PBEsol predicts that SnO [P-62m] has an average volume per atom of 16.5 Å3/atom. Experimentally, SnO (P4/nmm) has a volume of 17.48 Å³/atom (diffraction).
r²SCAN+D3(BJ) predicts that tungstenite (tungsten disulfide) [P6₃/mmc] (shear strain of +3.6% between the [112̄0] and [11̄00] directions) (remark: doubtful) has a me* of 0.55 mₑ.